Crystal; Space group; System; Theory; Remark; Result; experiment
zinc-blende ZnSe; F-43m; +2.25% uniaxial strain along [110]; HSE06 hybrid DFT; -; calculated minimum vertical band gap 2.321 eV; unstrained ZnSe (F-43m): band gap = 2.69 eV
Sc2OS; R-3m; -; GGA-PBEsol; -; "resistivity–mean free path product in the basal plane 47.38 10⁻¹⁶ Ω m²; Voigt-Reuss-Hill Poisson ratio ν_VRH 0.243; longitudinal sound velocity v_l (polycrystalline) 7.819 km s⁻¹; v_t (polycrystal) 4.558 km s⁻¹; θ_D^el 627.7 K"; -
Ga2Se2Te; I4_1md; -1.5% biaxial strain in the (110) plane; HSE06 hybrid DFT; -; volume 29.0 Å³ per atom; unstrained Ga2Se2Te (I41md): volume = 28.26 Å³/atom (diffraction)
Y6C3Se2S; C2/m; at 4.5 GPa; GGA-PBEsol; without LO-TO splitting; highest optical phonon frequency at Γ 474 cm^-1; -
Sr2CuO2Br; R-3m; -; GGA-PBEsol; -; volume 21.7 Å³ per atom; volume = 22.21 Å³/atom (diffraction)
Pb2ZnSSe2; Imm2; -; r2SCAN meta-GGA; -; volume 27.7 Å³ per atom; -
TiRh3In2; P4/mmm; -; HSE12s; -; calculated bandgap energy 0.00 eV; -
GaAlN2; R-3m; at 3 GPa; GGA-PBEsol; -; calculated bandgap energy 2.06 eV; -